Compound; Space group; Case; Functional; Atomic volume [Å³/atom]; experiment
trigonal Ni2CuAl2; P3m1; -; DFT (PBE); 13.5; -
rock-salt cesium chloride; -; -; LAK; 42.2; volume 43.24 Å³/atom (diffraction)
Hf2ZrMoO8; P2; -; DFT (PBE); 14.0; -
hexagonal TiMoS2Te2; P-6m2; -1.5% biaxial strain in the (0001) plane; DFT-LDA; 20.3; -
tetragonal CoNi2Si6; I4/mmm; -; DFT (PBE); 13.1; -
tetragonal Pb3Ti2SnO9; P4mm; -0.75% biaxial strain in the (001) plane; DFT (PBEsol); 13.0; -
W2MoTi3Si3; I4mm; -; PET-MAD-S 1.6 (machine-learned potential); 15.0; -
LiCdCrF6; P-31c; -; PBE+U; 12.6; -
monoclinic Ni2GeSi; P2_1/m; +2% biaxial strain in the (001) plane; SevenNet-0 (machine-learned potential); 13.0; -
orthorhombic HgZnSTe; Pmm2; -; r2SCAN meta-GGA; 26.9; -
trigonal LaTiSbO6; P312; -; DFT (PBE); 13.9; -
rock-salt YN; Fm-3m; -; SevenNet-l3i5 (machine-learned potential); 14.9; volume 14.65 Å³/atom (diffraction)